{"formula": "Y2C3", "sg": "I-43d", "case": "-1% uniaxial strain along [110]", "xc": "PET-OMat-S (machine-learned potential)", "energy relative to the unstrained cell [meV/atom]": -0.975, "uniaxial stress, positive in tension [GPa]": -1.274}
{"formula": "WC-type ZrTe", "case": "+3% uniaxial strain along [1-100]", "xc": "r2SCAN+rVV10", "remark": "doubtful: the average over energy may be far from the value at the Fermi level itself, and can even change the other way", "density of states within about 0.2 eV of the Fermi level [states/eV per atom]": 0.143}
{"formula": "corundum-type In2O3", "sg": "R-3c", "case": "+1.5% shear strain between [0001] and [1-100]", "xc": "r2SCAN0", "computed smallest direct gap [eV]": 3.875, "lab value": "unstrained In2O3 (cubic bixbyite, Ia-3): band gap 2.9 eV"}
{"formula": "HfZr₄Ag", "sg": "P4/mmm", "xc": "WC", "density of states within about 0.2 eV of the Fermi level [states/eV per atom]": 1.067}
{"formula": "ZrTiVS₆", "sg": "Cm", "xc": "PBEsol+DMFT", "largest lasting moment of a d shell in the paramagnet [μB]": 0.950, "largest instantaneous moment of a d shell [μB]": 1.885, "mass enhancement of the quasiparticles": 1.798}
{"formula": "Pb₃ZnTe₄", "sg": "P4̄3m", "xc": "LAK", "remark": "doubtful: it includes the strain energy of another functional's geometry", "formation energy [eV/atom]": -0.3}
{"formula": "AgH₄C₂N₃Te₂", "sg": "P2₁/c", "xc": "r2SCAN+D3(BJ)", "lowest optical phonon at the zone centre (negative if imaginary) [cm⁻¹]": 20.64, "mean electronic relative permittivity": 4.325, "long-wavelength refractive index (mean over directions)": 2.080}
{"formula": "CuC₂N₃", "sg": "Cmcm", "case": "+3.6% shear strain between [001] and [100]", "xc": "PBEsol+D3(BJ)", "computed band gap [eV]": 1.7}
{"formula": "CaRuO₄", "sg": "I4₁/amd", "xc": "PBEsol", "hole mass (harmonic mean over directions) [m_e]": 3.001, "largest spin moment on one atom [μB]": 0.976}
{"formula": "BaSrSe₂O₈", "sg": "P3̄m1", "case": "on the lattice of BaSrS2O8", "xc": "PBEsol", "shear modulus (Hill average) [GPa]": 18.73, "Young's modulus (Hill average) [GPa]": 51.98, "elastic constant C11 [GPa]": 107.4, "elastic constant C12 [GPa]": 67.68, "elastic constant C13 [GPa]": 58.22}
{"formula": "rock-salt VN", "sg": "Fm3̄m", "case": "at 4 GPa", "xc": "LDA", "volume [Å³/atom]": 8, "lab value": "VN (Fm-3m) at ambient pressure: volume 8.77 Å³/atom (diffraction)"}
{"formula": "GdRhGa", "sg": "P6̄2m", "xc": "MACE-MPA-0 (machine-learned potential)", "lowest optical phonon at the zone centre (negative if imaginary) [cm⁻¹]": 75.64}